First-principles data

PBEsol gives tetragonal Hf2CrSi2 (100) (P4/mbm) (9.6 Å film) a calculated band gap of 0.00 eV.

DD-RSH-CAM predicts that triclinic ordered SrGaTa0.5Nb0.5O5 (P-1) has a calculated band gap of 6.17 eV.

HSE06 gives monoclinic Cu4MnTeSe3 (Cm) a calculated band gap of 0.00 eV.

HSE06 gives monoclinic NiPtTe10 (C2/m) a calculated band gap of 0.00 eV.

HSE12s gives a (100) film of Ti2NbC (about 10 Å thick (on the ordered crystal's own axes), with Hf for the outermost Ti) a calculated band gap of 0.00 eV.

HSE06 predicts that a film with its surfaces parallel to the (0001) planes of Ge3N4 (about 8 Å thick) has a calculated band gap of 1.97 eV.

HSE06 predicts that tetragonal MgZrSb (P4/nmm) has a calculated band gap of 0.00 eV.

r2SCAN gives rhombohedral ordered In0.25Ga0.75P0.25As0.75 (11-20) (R3m) (6.1 Å film) a calculated band gap of 0.61 eV.

evGW0@r2SCAN gives tetragonal Cs2HfCl5I (I4mm) a calculated band gap of 6.17 eV.

HISS gives a (110) film of Rb2TeO2F4 (about 10 Å thick ({10-10} on the underlying hexagonal axes)) a calculated band gap of 6.08 eV.

BLYP predicts that tetragonal NaMg2AlS4 (I-42m) has a calculated band gap of 3.46 eV.

HSEsol predicts that a film with its surfaces parallel to the (100) planes of Pd8Au3 (about 8 Å thick ({510} on the underlying cubic axes), with Ni for the outermost Pd) has a calculated band gap of 0.00 eV.

GW (G₀W₀@PBEsol) predicts that rhombohedral RbSbTe2 (11-20) (R3m) (8.9 Å film) has a calculated band gap of 2.21 eV.

sX-LDA gives orthorhombic ordered GaP0.4Sb0.6 (Imm2) a calculated band gap of 0.44 eV. In experiments on GaP0.4Sb0.6 (alloy, zinc blende, F-43m), the band gap is 1.04 eV (film, 300 K, spectroscopic ellipsometry).

HSE06 gives the (010) surface of Rh2Ni (Pmmn) (9.2 Å film) a calculated band gap of 0.00 eV.

PBEsol gives the (11-20) surface of Ba2SrZn2Ga2 (R-3m) (4.5 Å film) a calculated band gap of 0.00 eV.

r2SCAN predicts that a film with its surfaces parallel to the (100) planes of MoRu2Ni (about 8 Å thick ({11-20} on the underlying hexagonal axes), with Co for the outermost Ni) has a calculated band gap of 0.00 eV.

HISS predicts that orthorhombic Hf3MnN (110) (Cmcm) (12.4 Å film) has a calculated band gap of 0.00 eV.

HSE06 predicts that monoclinic Mg3MoN4 (001) (C2/m) (12.1 Å film) has a calculated band gap of 3.12 eV.

r2SCAN+rVV10 predicts that a sheet of Sn2SSe3 (Cm) (2 layers) has a calculated band gap of 1.08 eV.

HSEsol gives tetragonal Zr4NbPd3 (110) (P4/mmm) (9.6 Å film) a calculated band gap of 0.00 eV.

PBEsol predicts that cubic HfIrCoIn (F-43m) has a calculated band gap of 0.00 eV.

HSE06 predicts that the (110) surface of Y2ZnAl (Fm-3m) (12.6 Å film) has a calculated band gap of 0.00 eV.

HISS predicts that a (010) film of Sc3Ta2NbC6 (about 14 Å thick ({11-20} on the underlying hexagonal axes), with Y for the outermost Sc) has a calculated band gap of 0.00 eV.